{"compound": "ZrSSe", "system": "two-dimensional (2D) nanosheet, in-plane strain: +1.6%, biaxial", "method": "GLLB-SC", "hole effective mass (harmonic mean over directions) [m_0]": 0.266}
{"compound": "orthorhombic Ni3Cu", "space_group": "Pmmm, No. 47", "method": "WC", "net spin moment [μ_B/atom]": 0.38}
{"compound": "HfZrGe2O8", "space_group": "I-4", "system": "+1% biaxial strain in the (100) plane", "method": "MACE-MPA-0 (machine-learned potential)", "strain energy per atom [meV per atom]": 2.332, "mean in-plane stress (negative in compression) [GPa]": 3.471}
{"compound": "rutile-type SiO2", "method": "PBE0@PBE", "calculated VBM–CBM gap [eV]": 8.26, "experimental value": "optical gap 8.75 eV (single crystal, 290 K, optical absorption threshold)"}
{"compound": "rhombohedral CsRbClI", "space_group": "R3m, No. 160", "method": "LDA", "volume [Å^3/atom]": 41.1}
{"compound": "WMo5N6", "space_group": "C2/m", "method": "GGA-PBEsol", "lowest zone-centre optic mode frequency (negative when imaginary) [cm^-1]": 119.6}
{"compound": "monoclinic Ni3Sn2Bi2", "space_group": "Cm, No. 8", "system": "at 3 gigapascals", "method": "GGA-PBEsol", "volume [Å^3/atom]": 18.4}
{"compound": "orthorhombic SnSe2", "space_group": "Ibam, No. 72", "method": "GGA-PBE", "calculated VBM–CBM gap [eV]": 0.94, "experimental value": "SnSe2 (phase not stated): band gap 1.0 eV (indirect, bulk)"}
{"compound": "rock-salt CsF", "space_group": "Fm-3m", "method": "PBE0", "calculated VBM–CBM gap [eV]": 8.06, "experimental value": "band gap 10.0 eV"}
{"compound": "hexagonal GeSe", "space_group": "P63mc, No. 186", "method": "HSE06", "calculated VBM–CBM gap [eV]": 1.27, "experimental value": "GeSe (orthorhombic): band gap 1.2 eV (approximate value)"}
{"compound": "15R-SiC", "space_group": "R3m", "system": "+2.4% biaxial strain in the (0001) plane, other dimensions held", "method": "LDA", "electron effective mass m* [m_0]": 0.34, "experimental value": "unstrained SiC (15R, R3m): electron mass 1 m_e"}
{"compound": "tetragonal Pb2HfTiO6", "space_group": "I4mm, No. 107", "system": "(100) in-plane biaxial strain of +1%", "method": "r²SCAN", "calculated VBM–CBM gap [eV]": 2.64}
{"compound": "rhombohedral B5P3As2", "space_group": "R3m, No. 160", "system": "(0001) in-plane biaxial strain of +2%", "method": "GFN1-xTB (tight binding)", "calculated Eg (direct) [eV]": 2.318}
{"compound": "orthorhombic In2PAs", "space_group": "Pmn21, No. 31", "system": "under uniaxial strain of -0.5% in the [100] direction", "method": "GGA-PBE", "calculated VBM–CBM gap [eV]": 0.00}
{"compound": "tetragonal NbRu", "method": "GGA-PBEsol", "lattice parameter along the a axis [angstrom]": 3.029, "c-axis lattice parameter [angstrom]": 3.367, "mass density [g/cm^3]": 10.43, "⟨dNN⟩ [angstrom]": 2.724, "d_min(Ru–first shell) [angstrom]": 2.724, "first-shell Ru bond distance (max.) [angstrom]": 3.367, "experimental value": "a = 3.053, c = 3.408 Å (diffraction)"}
{"compound": "hexagonal TiMoS4", "space_group": "P-6m2, No. 187", "method": "GFN1-xTB (tight binding)", "remark": "doubtful: it relaxed to a cell whose proportions differ from the given one's by over 8%; without LO-TO splitting", "highest phonon wavenumber at q = 0 (without LO–TO splitting) [cm^-1]": 395}
{"compound": "hexagonal Ge3Si", "space_group": "P63mc, No. 186", "method": "GFN1-xTB (tight binding)", "lowest zone-centre optic mode frequency (negative when imaginary) [cm^-1]": 43.49}
{"compound": "trigonal InAlPSb", "space_group": "P3m1, No. 156", "method": "r²SCAN", "bulk modulus B [GPa]": 61}
{"compound": "WMoSe4", "system": "sheet, on the lattice of WMoS4", "method": "GGA-PBEsol", "electron affinity (EA) [eV]": 3.75}
{"compound": "orthorhombic EuH2", "space_group": "Pnma, No. 62", "system": "(001) in-plane biaxial strain of -1.5%", "method": "GGA-PBEsol", "lattice parameter along the a axis [angstrom]": 5.843, "b [angstrom]": 3.573, "c-axis lattice parameter [angstrom]": 6.971, "mass density [g/cm^3]": 7.027, "⟨dNN⟩ [angstrom]": 2.344, "d_min(H–first shell) [angstrom]": 2.283, "experimental value": "EuH2 (Pnma): a = 6.261, b = 3.81, c = 7.224 Å (powder X-ray diffraction, on the paper's own axes)"}
{"compound": "rhombohedral TaW2N3", "space_group": "R32, No. 155", "system": "(0001) in-plane biaxial strain of +1%", "method": "GGA-PBE", "volume [Å^3/atom]": 10.7}
{"compound": "Al4P3As", "space_group": "Amm2", "method": "AM05", "volume [Å^3/atom]": 21.3}
{"compound": "YCrO3", "space_group": "Pnma", "system": "no spin", "method": "GGA-PBE", "lattice parameter along the a axis [angstrom]": 5.607, "b [angstrom]": 7.442, "c-axis lattice parameter [angstrom]": 5.165, "mass density [g/cm^3]": 5.821, "⟨dNN⟩ [angstrom]": 2.021, "experimental value": "YCrO3 (orthorhombic perovskite, Pnma): a = 5.255, c = 7.536 Å (Pbnm setting, on the paper's own axes); YCrO3 (perovskite, Pnma): density 5.746 g/cm³ (from unit-cell volume)"}
{"compound": "Ni2In3", "space_group": "P-3m1", "system": "+2% biaxial strain in the (0001) plane, other dimensions held", "method": "PET-OMat-S (machine-learned potential)", "remark": "without LO-TO splitting", "highest phonon wavenumber at q = 0 (without LO–TO splitting) [cm^-1]": 205}